Simulation summary

1T-NbSe2, uniaxially strained by -1.2% along [1-100]
functional: rVV10
mean atomic volume: 22.5 Å^3/atom
observed: unstrained NbSe2 (P-6m2): volume = 21.56 Å³/atom (diffraction)

Cu2HgO2Se2Sr2 (space group I4/mmm)
functional: PBEsol
calculated density: 6.966 g/cm3
average nearest-neighbour interatomic distance: 2.442 Å
cell length a: 4.321 Å
c lattice constant: 17.70 Å
mean Hg-site bond distance (CN = 4): 2.160 Å

Ag2Ge2Sm (space group I4/mmm), (001) biaxial strain, ε = -1%
functional: PBEsol
cell length a: 4.241 Å
c lattice constant: 10.91 Å
calculated density: 8.656 g/cm3
average nearest-neighbour interatomic distance: 2.656 Å
shortest Ag–X distance (X in the first shell): 2.609 Å
longest center-to-vertex distance in the Ag coordination polyhedron: 2.609 Å
observed: unstrained Ag2Ge2Sm (I4/mmm): a = 4.231, c = 11.055 Å (single crystal, 295 K, single-crystal X-ray diffraction)

Al2Ga2N7Sc3 (space group R3m)
functional: r2SCAN0
calculated lowest direct bandgap: 3.488 eV

Be2STe3Zn2 (space group Pmm2), under 1.5 GPa
functional: r2SCAN
directionally averaged hole effective mass (harmonic mean): 0.316 mₑ
median photon energy hν for optical transitions: 5.582 eV

AlAs2B3N2 (space group Pm)
functional: LDA
remark: doubtful: it includes the strain energy of another functional's geometry
ΔEf: -0.50 eV per atom

fergusonite NbO4Y (space group C2/c)
functional: PBEsol
ΔEf: -3.30 eV per atom

Ba2Bi2O7 (space group C2/m)
functional: PBEsol
mean atomic volume: 21.4 Å^3/atom

Pb6SSeTe4 (space group Cm)
functional: evGW0@PBEsol
calculated bandgap energy: 0.86 eV

Hg3MnSe4 (space group P-43m), magnetic moments reversed on every other (110) plane
functional: PBEsol+SOC
magnetization M: 0.00 μB per atom

high-temperature hexagonal Al2BaO4, uniaxially strained by -1.2% along [0001]
functional: MS2
calculated bandgap energy: 4.28 eV
observed: Al2BaO4 (P63): optical gap = 6.5 eV (roughly, at 10 K, by ultraviolet excitation spectroscopy, on a powder)

LiInGa4Se8 (space group P-42m)
functional: BLYP
mean atomic volume: 28.3 Å^3/atom

Li7Rh (space group Fm-3m), +3.38% [001]/[110] shear strain
functional: optB88-vdW
mean density of states in a window of roughly ±0.2 eV centred on EF: 0.392 states/eV per atom
strain energy per atom: 1.392 meV atom⁻¹
shear stress component: 0.811 GPa

BiAlO3 (space group R3c), on the lattice of BiFeO3
functional: HSE06
calculated bandgap energy: 4.20 eV

AgAu7 (space group Fm-3m)
functional: r2SCAN
calculated density: 17.64 g/cm3
average nearest-neighbour interatomic distance: 2.914 Å
cell length a: 8.241 Å
mean Au-site bond distance (CN = 12): 2.914 Å

CaZn2O3 (space group I-4m2)
functional: PBEsol
average electron effective mass: 0.26 mₑ

AgAuLa6O12 (space group C2/m), biaxially strained by -4.5% in the (001) plane, cell otherwise fixed
functional: PBEsol
strain energy per atom: 75.81 meV atom⁻¹
average in-plane stress (tensile positive): -19.49 GPa

GeSi3Sn6 (space group R3m), (0001) biaxial strain, ε = +3%
functional: r2SCAN
relative change in the (0001) interplanar spacing: -1.310 %

O8U3 (space group Cmmm), initial space group Cmmm
functional: OFR2
magnetization M: 0.18 μB per atom

Mg3ScTe4 (space group Cmmm)
functional: HSE06
remark: doubtful: it includes the strain energy of another functional's geometry
ΔEf: -1.01 eV per atom

AlC4HfTa2 (space group P1)
functional: optB88-vdW
calculated bandgap energy: 0.00 eV

Ag2CdSe2SnTe2 (space group C2)
functional: PBEsol
Voigt–Reuss–Hill shear modulus: 13.34 GPa
Hill-averaged Young's modulus: 36.59 GPa
ν (Hill average): 0.372
longitudinal wave speed cL in a polycrystal: 3.309 km/s
transverse wave speed cT in a polycrystalline solid: 1.494 km/s
Debye temperature (elastic): 161.7 K

CScSeY (space group P63mc)
functional: LDA
mean density of states in a window of roughly ±0.2 eV centred on EF: 0.096 states/eV per atom

AgGe2Te3 (space group C2/c), (010) biaxial strain, ε = +1%
functional: CHGNet 0.3.0 (machine-learned potential)
mean atomic volume: 26.7 Å^3/atom